{"formula": "CeHf₂N₄", "sg": "Cmcm", "xc": "r2SCAN+rVV10", "net moment [μB/atom]": 0.00}
{"formula": "Mg₁₆Sn₁₆As₁₅P₁₆N", "sg": "C2", "xc": "HSEsol", "calculated band gap with spin-orbit coupling [eV]": 1.49, "density [g/cm³]": 4.05, "energy above competing phases [meV/atom]": 42}
{"formula": "(111)-oriented Th₂Ge surface", "sg": "I4/mcm", "xc": "DFT (r2SCAN)", "work function [eV]": 3.21}
{"formula": "RbKSiS₃", "sg": "C2/m", "xc": "hybrid DFT (HSE06)", "calculated least direct gap [eV]": 3.94, "calculated band gap with spin-orbit coupling [eV]": 3.88, "density [g/cm³]": 2.35, "energy above competing phases [meV/atom]": -2}
{"formula": "Na₃Au₂Bi₃", "sg": "Cmcm", "xc": "HSE06 with spin-orbit coupling", "narrowing of HSE06's band gap by spin-orbit coupling [eV]": 0.00}
{"formula": "(0001)-oriented Rb₂Sn₂O₃ surface", "sg": "R-3m", "xc": "HSE06, as a correction to r2SCAN+rVV10", "ionisation energy by HSE06 [eV]": 2.60, "electron affinity by HSE06 [eV]": 1.05}
{"formula": "P4O6", "sg": "P21/m", "xc": "r2SCAN+rVV10", "density [g/cm³]": 2.46, "energy above competing phases [meV/atom]": 191, "cohesive energy [eV/atom]": 4.75, "experiment": "density 2.135 g/cm³ (294 K, dilatometry), cohesive energy 4393.7 kJ/mol (enthalpy of atomisation at 298.15 K)"}
{"formula": "HfTa₃N₆", "sg": "P2₁/m", "xc": "DFT (r2SCAN)", "energy of formation [eV/atom]": -1.37}
{"formula": "rock-salt BaO", "sg": "Fm-3m", "xc": "DFT (r2SCAN)", "density [g/cm³]": 5.98, "cohesive energy [eV/atom]": 5.20, "experiment": "density 6.001 g/cm³ (rock salt, 296 K, X-ray density), cohesive energy 235 kcal/mol, or 5.095 eV per atom (atomization energy per formula unit)"}
{"formula": "trirutile cobalt(II) tantalate", "xc": "r2SCAN+U", "largest atomic moment [μB]": 2.63, "magnetisation [T]": 0.00, "lead of parallel spins over the best other order [meV per magnetic atom]": -3}
{"formula": "(10-10)-oriented wurtzite lithium chloride surface", "xc": "r2SCAN+rVV10", "semilocal electron affinity [eV]": 1.30, "semilocal ionisation energy [eV]": 7.94}
{"formula": "Ga₄GeSb₂Te", "sg": "I-42m", "xc": "the study of doping limits (r2SCAN, against HSE06's band edges)", "n-type doping limit below the conduction-band bottom [eV]": 0.46, "p-type doping limit above the valence-band top [eV]": -0.05, "higher doping limit [eV]": 0.46}
{"formula": "hcp hafnium metal", "xc": "DFT (r2SCAN)", "remark": "−4.12 eV and −3.10 eV on other faces", "adsorption energy of N by r2SCAN [eV]": -3.30}
{"formula": "Bi2WO6", "sg": "C2/m", "xc": "HSE06+D3", "energy of formation [eV/atom]": -1.65, "experiment": "Bi2WO6 (Pca21): formation enthalpy -1441 kJ/mol, or -1.659 eV/atom (oxide-melt solution calorimetry)"}
{"formula": "(100)-oriented Ag₂CdSiTe₂S₂ surface", "sg": "C2", "xc": "r2SCAN+rVV10", "remark": "may be polar", "surface energy [J/m2]": 0.89}
{"formula": "Na2Ba6Ni", "sg": "Fm-3m", "xc": "DFT (r2SCAN)", "net moment [μB/atom]": 0.11}
{"formula": "Ba₃(AsO₄)₂ (tribarium diarsenate)", "sg": "R-3m", "xc": "hybrid DFT (HSE06)", "calculated least direct gap [eV]": 6.48, "calculated band gap with spin-orbit coupling [eV]": 6.25}
{"formula": "Rb₂BaTa₂O₇", "sg": "I4/mmm", "xc": "DFT (LDA)", "density [g/cm³]": 7.37, "energy above competing phases [meV/atom]": -69}
{"formula": "VFe", "sg": "Pm-3m", "case": "element: Fe", "xc": "r2SCAN, contact part", "contact hyperfine field at Fe [T]": 21.1}
{"formula": "Rh₂WO₆", "sg": "P4₂/mnm", "xc": "DFT-PBEsol", "net moment [μB/atom]": 0.00}
{"formula": "AgCr₅S₈", "sg": "P2₁/m", "xc": "hybrid DFT (HSE06)", "calculated least direct gap [eV]": 1.38}
{"formula": "LaBi₁₇Sc₆O₃₆", "sg": "P1", "xc": "r2SCANh", "energy of formation [eV/atom]": -1.95}
{"formula": "(20-1)-oriented Cu₂Ga₂TeS₃ surface", "sg": "C2", "xc": "HSE06, as a correction to r2SCAN+rVV10", "ionisation energy by HSE06 [eV]": 5.74, "electron affinity by HSE06 [eV]": 3.93}
{"formula": "InAlN₂", "sg": "Pna2₁", "case": "neutral Al vacancy (VAl), Al-rich", "xc": "DFT (r2SCAN)", "defect formation energy [eV]": 9.73}
{"formula": "Cs₂₄Pr₇LuSb₁₆O₄₈", "sg": "P-3m1", "xc": "DFT (r2SCAN)", "energy of formation [eV/atom]": -2.10}
{"formula": "Cu₃SnP₇", "sg": "P2₁/m", "xc": "HSEsol", "calculated least direct gap [eV]": 1.14, "density [g/cm³]": 4.61, "energy above competing phases [meV/atom]": 10}
{"formula": "Sr₃CoON₂", "sg": "P4/mmm", "xc": "DFT (r2SCAN)", "volume [Å³/atom]": 18.1}
{"formula": "Zr4Zn3", "sg": "P6/mmm", "case": "(11-23) surface", "xc": "DFT (r2SCAN)", "surface energy [J/m2]": 1.74}
{"formula": "CaAgSb", "sg": "Pnma", "case": "(210) surface", "xc": "the study of adsorption in HSE06 (starting from r2SCAN's structures)", "adsorption energy of O by HSE06 [eV]": 0.12, "adsorption energy of S by HSE06 [eV]": -0.71, "adsorption energy of O less that of S by HSE06 [eV]": 0.83}
{"formula": "Mn₂Ni₂GeSi", "sg": "Pmc2₁", "xc": "DFT (r2SCAN)", "elongation of the equilibrium shape": 1.044, "flatness of the equilibrium shape": 1.04, "share of the equilibrium shape on its main form of face [%]": 29, "mean surface energy of the equilibrium shape [J/m²]": 1.64, "formation energy of a 5 nm particle [eV per atom]": -0.261, "sphericity of the equilibrium shape": 0.96}
{"formula": "EuHfN2", "sg": "R-3m", "xc": "DFT (r2SCAN)", "bulk modulus [GPa]": 182}
{"formula": "LaCoO3", "sg": "Pnma", "xc": "hybrid DFT (HSE06)", "calculated band gap [eV]": 2.66, "experiment": "LaCoO3 (rhombohedral distorted perovskite, R-3c): band gap 0.6 eV"}